Crystal	Space group	Theory	Ce(III) luminescence Stokes shift (est.) [eV]	Estimated FWHM of each of the two Ce³⁺ emission bands at 300 K [meV]
BaCaI4	P2/c	an estimate of Ce³⁺'s light (r2SCAN+U ΔSCF and a learned potential's force constants)	0.10	120
Sr3Ga3Ge2SbO14	P321	an estimate of Ce³⁺'s light (PBEsol ΔSCF and a learned potential's force constants)	0.52	300
LiYI4	P2/c	an estimate of Ce³⁺'s light (r2SCAN+U ΔSCF and a learned potential's force constants)	0.12	132
Ba2Mg2(PO4)2(SeO3)	P21/c	an estimate of Ce³⁺'s light (r2SCAN+U ΔSCF and a learned potential's force constants)	0.37	238